Computed values

* V2IrC in P63/mmc, (10-11) surface: r2SCAN meta-GGA surface energy 2.75 J/m²
* brownmillerite GaMnSr2O5: r2SCAN meta-GGA largest atomic moment 3.14 μB, magnetisation 0.00 T, lead of parallel spins over the best other order -54 meV per magnetic atom [expt.: ordered moment 3.16 μB (for Mn, neutron powder diffraction)]
* triclinic manganese protactinium oxide Mn3PaO6 in P1: r2SCAN meta-GGA density 6.70 g/cm³, energy above competing phases 90 meV/atom, cohesive energy 5.89 eV/atom
* rhombohedral cesium manganese hydride CsMnH3 in R-3m: r2SCAN meta-GGA formation energy -0.18 eV per atom
* LiCuO in I4/mmm, (110) surface: r2SCAN meta-GGA ionization potential 3.86 eV
* BaMnTe2 in Pnma: time-dependent r²SCAN main peak of electron energy loss by TDDFT 13.4 eV
* monoclinic TiZr3Ge4O12 in Pm: r²SCANh net magnetic moment 0.00 μB per atom
* inverse trirutile WCr2O6: r²SCAN+U+rVV10 largest atomic moment 2.39 μB, magnetisation 0.00 T, lead of parallel spins over the best other order -11 meV per magnetic atom [expt.: ordered moment 2.14 μB (for Cr, 4.2 K)]